Computed values

Q: What does PBE give for a Bi2AlIn(11-20) slab [R-3m] (4.3 Å film)?
A: The ionization potential (IP) is 4.31 eV.

Q: What does PBE give for CuSc [R-3m]?
A: The V/N is 17.4 A^3/atom.
Experimentally, CuSc (Pm-3m) has a volume of 17.26 Å³/atom (diffraction).

Task: estimate the r2SCAN+D4 result for a Ga-for-Si substitution (Ga_Si) in SrSiO3 [Pm-3m] (1 in 8) (remark: doubtful: it includes the strain energy of another functional's geometry).
Answer: substitutional energy 3.05 eV

Task: estimate the PBEsol result for an In4Au(100) slab [C2/m] (12.3 Å film).
Answer: mean NN distance 2.894 Å, film thickness (nucleus to nucleus) 11.57 Å and shortest interatomic distance d_min 2.750 Å